Simulation summary

rhombohedral CaGe(BO3)2 (space group R-3, no. 148)
functional: HSE06
smallest vertical energy difference, up to 5 eV, between the electron band and the next band near the conduction band edge in HSE06: 2.16 eV

rhombohedral Nd2Zn2Te (neodymium zinc telluride) (space group R-3m, no. 166), (01-15) face
functional: r2SCAN
remark: on (01−15), next to Nd and Zn
r2SCAN E_act for H2_ads dissociation: 0.20 eV
r2SCAN H2(g) dissociative chemisorption barrier: 0.072 eV
final-state energy for H2 dissociation onto adjacent sites (r2SCAN): -1.57 eV
transition-state energy E_TS for dissociative adsorption of H2 (r²SCAN): 0.07 eV

perovskite BaZrS3 (space group Pnma), neutral S vacancy
functional: r2SCAN
M_tot(with vacancy) − M_tot(pristine): 0.00 μB

Ta2Mn (space group I4/mmm), (103) surface, no spin
functional: r2SCAN
E_surf: 2.9 J/m2

tetragonal NiRhAs (nickel rhodium arsenide) (space group P4/nmm, no. 129)
functional: r2SCAN
theoretical E_g: 0.0 eV

alpha-germanium selenide (space group Pnma, no. 62)
functional: HSE06
theoretical E_g (direct): 1.38 eV
theoretical energy gap including spin-orbit interaction: 1.36 eV
lab value: smallest direct gap 1.15 eV (single crystal, room-temperature absorption), band gap 1.0 eV (single crystal, optical absorption)

trigonal zirconium phosphite (Zr(HPO3)2) (space group P-3m1, no. 164), scheme: MBD-FI, parts: layers
functional: HSE06+TS (on r2SCAN+D4's structures)
HSE06+TS exfoliation energy: 23.7 meV/Å^2

triclinic La2Ge3 (lanthanum germanide) (space group P-1, no. 2)
functional: r2SCAN
crystallographic density D_x: 6.50 g/cm3
energy relative to competing phases: 14 meV atom⁻¹
atomization energy per atom: 4.76 eV/atom
N(E_F): 0.43 per eV per atom

Sc3PN (space group Cmcm)
functional: r2SCAN+rVV10
max. atomic moment: 0.15 μB
saturation magnetization: 0.00 T
absolute value of the spin polarization at E_F: 0.00 %
E(lowest non-FM order) − E(FM): -7 meV per magnetic atom

rhombohedral Sc2PTe (space group R-3m, no. 166), (10-17) face
functional: r2SCAN
work function: 3.9 eV

Ag2ZnSnS4 (space group I-42m), (001) surface
functional: HSE06, as a correction to r2SCAN+rVV10
ionisation potential at the HSE06 level: 5.54 eV
EA (HSE06, most stable surface): 4.09 eV

monoclinic Mg2P2Se6 (space group C2/m, no. 12)
functional: HSE06
theoretical E_g: 2.9 eV

monoclinic AgIn2AsSe2 (space group Cc, no. 9)
functional: r2SCAN
magnetic moment per atom: 0.0 μB per atom

Sc8RePt2 (space group C2/m)
functional: r2SCAN
crystallographic density D_x: 6.83 g/cm3
energy relative to competing phases: 19 meV atom⁻¹
atomization energy per atom: 5.23 eV/atom
N(E_F): 1.17 per eV per atom

orthorhombic ordered HfSn0.875Ge0.125O4 (space group Fmmm, no. 69), (001) face
functional: r2SCAN
E_surf: 1.4 J/m2

tetragonal Fe8Al intermetallic (space group I4/mmm, no. 139), (301) face
functional: r2SCAN
E_surf: 2.4 J/m2